DFT-r2SCAN run on Mn4SeS3 (P-43m) finished: magnetization M = 0.00 Bohr magnetons per atom
DFT-r2SCAN run on MgAl2TiO6 (No. 146) finished: bulk modulus B = 221 GPa
DFT-PBE run on C15b MgCu4Sn finished: shear modulus = 55.3 GPa, Young modulus = 140 GPa
r²SCAN+U run on MnOF (No. 122) finished: magnetization M = 1.33 Bohr magnetons per atom
DD-RSH-CAM with spin-orbit coupling run on Cs2ZnSiO4 (No. 82) finished: calculated band gap = 7.82 eV
DFT-r2SCAN run on MoCrB4 (No. 186) finished: formation energy from the elements = -0.38 eV/atom
DFT-PBE run on RbAlO2 (No. 33) finished: magnetization M = 0.00 Bohr magnetons per atom
HSEsol run on RbTl2I3 (No. 139) finished: calculated band gap = 3.01 eV
r²SCAN+rVV10 run on Li2SiTeO6 (No. 163) finished: mass per unit volume = 4.57 g cm⁻³, E_coh = 4.89 eV/atom
r²SCAN with spin-orbit coupling run on SrCuAs (P63/mmc), temperature: 300, doping: 20 finished: transport effective mass of electrons for n = 10²⁰ cm⁻³ at 300 K = 0.71 m_e, maximum n-type power factor at 300 K (τ = 10 fs) = 15.6 μW/(cm K²), best-axis power factor S²σ at optimal electron doping at 300 K for a relaxation time of 10 fs = 20.0 μW/(cm K²), transport effective mass of holes for p = 10²⁰ cm⁻³ at 300 K = 0.27 m_e, maximum p-type power factor at 300 K (τ = 10 fs) = 4.7 μW/(cm K²), p-type PF_max (best axis, 300 K, τ = 10 fs) = 6.6 μW/(cm K²)
DFT-r2SCAN run on NaTa2BS2 (P-3m1) finished: magnetization M = 0.00 Bohr magnetons per atom
r²SCAN+rVV10 run on CrOsBr8 (No. 3) finished: mass per unit volume = 5.31 g cm⁻³, E_compound − E_competing phases = 46 meV/atom, E_coh = 2.93 eV/atom
r²SCAN+rVV10 run on CuHg2AsSe4 (Cmc21) finished: formation energy from the elements = -0.19 eV/atom
DFT-HSE06 run on La3MnPO3Te (No. 129) finished: calculated band gap = 1.99 eV
DFT-r2SCAN run on LaAlSi (I41md) finished: shear modulus = 59 GPa, Young modulus = 144 GPa
PBEsol+DMFT at 600 K with a fixed double counting run on Heusler LuCo2Sn, double counting: fixed, kelvin: 600 finished: smaller of the magnetic-ion shares of the valence and conduction band edge states in DMFT, taken as 0 when no gap exists or a wide band sets it = 0.0 %, site-averaged persistent magnetic moment μ_Co in DMFT = 0.6 μ_B
DFT-PBE run on matlockite-type GdOCl finished: V/N = 17.8 Å³ per atom
DFT-r2SCAN run on Ca3Mn2N2F4 (R-3m) finished: mass per unit volume = 3.85 g cm⁻³, E_compound − E_competing phases = 76 meV/atom, E_coh = 4.95 eV/atom
DFT-HSE06 run on Ca2BN2Br (R-3m) finished: magnetization M = 0.00 Bohr magnetons per atom
DFT-r2SCAN run on CsCo2H4 (No. 216) finished: max. atomic moment = 1.85 μ_B, magnetization = 0.00 T
DFT-r2SCAN run on Fe3Ge4As3 (No. 166) finished: calculated band gap = 0.00 eV
r²SCANh run on LiBO2 (No. 4) finished: calculated band gap = 6.93 eV; vs lab value: LiBO2 (P21/c): optical gap 7.56 eV (vacuum-UV transmission cutoff)
DFT-r2SCAN run on SrPdO3 (Pm-3m) finished: max. atomic moment = 0.20 μ_B, magnetization = 0.09 T, absolute spin polarisation at the Fermi level = 74 %, energy of the lowest non-ferromagnetic order relative to the ferromagnetic state = 12 meV per magnetic atom
r²SCAN+rVV10 run on ZnIn2S4 (I-42d) finished: magnetization M = 0.00 Bohr magnetons per atom
DFT-PBE run on SrIn4 (No. 12) finished: formation energy from the elements = -0.29 eV/atom
PBEsol+DMFT at 600 K, paramagnetic run on rutile-type CrO2, double counting: following, kelvin: 600 finished: DMFT band gap in the paramagnetic phase = 0.0 eV, maximum single-axis long-lived local moment of the paramagnetic phase from DMFT = 1.9 μ_B, largest unscreened (instantaneous) local moment along one axis within DMFT = 2.37 μ_B
r²SCAN+rVV10 run on IrSbTe (No. 29) finished: mass per unit volume = 11.06 g cm⁻³, E_compound − E_competing phases = -94 meV/atom, E_coh = 4.79 eV/atom; vs lab value: IrSbTe (pyrite type, P213): density 11.2 g/cm³ (298 K, ordered, X-ray density)
DFT-r2SCAN run on EuCuSi (No. 62) finished: magnetization M = 0.00 Bohr magnetons per atom
DFT-r2SCAN run on D022 NbAl3 finished: mean linear thermal expansion coefficient at 300 K within the full quasi-harmonic approximation (r2SCAN) = 8.8 ppm/K, proportion of the positive part of the thermal expansion coefficient α at 300 K cancelled by phonons with Grüneisen parameter γ < 0, from the r2SCAN functional = 0.0 %
r²SCAN+rVV10 run on post-aragonite SrCO3 finished: formation energy from the elements = -2.43 eV/atom; vs lab value: SrCO3 (Pnma): formation enthalpy -290 kcal/mol (298 K)
DFT-HSE06 run on Ni5V2O9F3 (No. 1) finished: calculated direct band gap = 2.28 eV
r²SCAN+rVV10 run on BeAlReO6 (No. 113) finished: bulk modulus B = 62 GPa